DFT results

DFT (PBE) predicts that ordered Sc0.5Al0.5N (P3m1, trigonal) (under an applied pressure of 3 GPa) has a volume of 12.3 Å³ per atom.

DFT (PBE) gives Sn8AuSb (C222, orthorhombic) (+1.5% isotropic strain within the (100) plane) a volume of 28.7 Å³ per atom.

PBE+D3(BJ) predicts that BiCuH4 (Cmmm, orthorhombic) has a longest distance from H to its first shell of neighbours of 2.151 Å.

DFT (PBEsol) gives SnGeSi2O8 (Imm2, orthorhombic) a mean electron mass of 0.30 electron masses.

GLLB-SC gives GaN (+1% isotropic strain within the (0001) plane) a hole mass (harmonic mean over directions) of 0.453 m_e. Experiment gives unstrained GaN (P63mc) a hole mass of 0.6 m_e (density-of-states).

DFT (PBEsol) predicts that Sc4YN5 (R-3m, rhombohedral) has a volume of 11.8 Å³ per atom.

DFT (r2SCAN) gives NbZrN2 (P-6m2, hexagonal) (at the lattice parameters of TiNbN2) a calculated band gap of 0.00 eV.

DFT (PBE) predicts that Ti4CoAl7 (Imm2) (-1.5% biaxial strain in the (001) plane) has a density of states within about 0.4 eV of the Fermi level of 0.599 states/eV per atom, an energy relative to the unstrained cell of 5.020 meV/atom and a mean in-plane stress, positive in tension of -3.675 GPa.

DFT-LDA predicts that NiAs-type TiSe has a volume of 16.2 Å³ per atom. When it is measured, the volume is 17.06 Å³/atom (diffraction).

PET-OMAD-S+D3(BJ) (machine-learned potential) predicts that In5P4As (I-4) (remark: without LO-TO splitting) has a top optical phonon of 349 cm⁻¹.

DFT (PBE) predicts that Hf2ZrNbO8 (P-4m2) has a density of 8.280 g/cm³, a mean distance to the nearest neighbour of 2.061 Å, a lattice constant a of 3.592 Å, a lattice constant c of 10.40 Å and a mean distance from the Nb site to its 4 nearest neighbours of 2.045 Å.

rev-vdW-DF2 predicts that W3TaS2Se6 (Pm, monoclinic) has a calculated band gap of 0.00 eV.